First-principles data

r2SCAN predicts that the (001) surface of Sr2CuIn3 in Cm has a surface energy of 0.53 J/m². the RPA on formation and cohesion (on r²SCAN's orbitals) gives CoIn$_2$ in No. 225 a cohesive energy by the RPA of 2.97 eV per atom. HSE06 predicts that wurtzite carborundum has a calculated least direct gap of 5.06 eV. In experiments on SiC (cubic, F-43m), the smallest direct gap is 6.0 eV (300 K). r2SCAN predicts that a (203)-oriented surface of HfNb$_6$Mo$_2$ in No. 12 has a work function of 4.52 eV. r2SCAN predicts that Mn$_2$CoSn in No. 44 has a largest atomic moment of 3.71 μB, a magnetisation of 0.00 T and a size of the spin polarisation at Fermi level of 0.00 %. In the lab, Mn2CoSn (F-43m) shows a saturation moment per atom of 0.745 μB (polycrystal, 5 K, SQUID). r2SCAN gives a (311)-oriented surface of half-Heusler VRuSb (remark: may be polar) a surface energy of 1.69 J/m². r²SCAN+U predicts that cubic SrVO3 in Pm-3m has a bulk modulus of 194 GPa. the relaxation of a second structure type (r²SCAN) predicts that antifluorite dipotassium monoxide in No. 225 has a calculated change of the functional's gap to the rutile form of -1.27 eV and a change of volume to the rutile form of 19.4 %.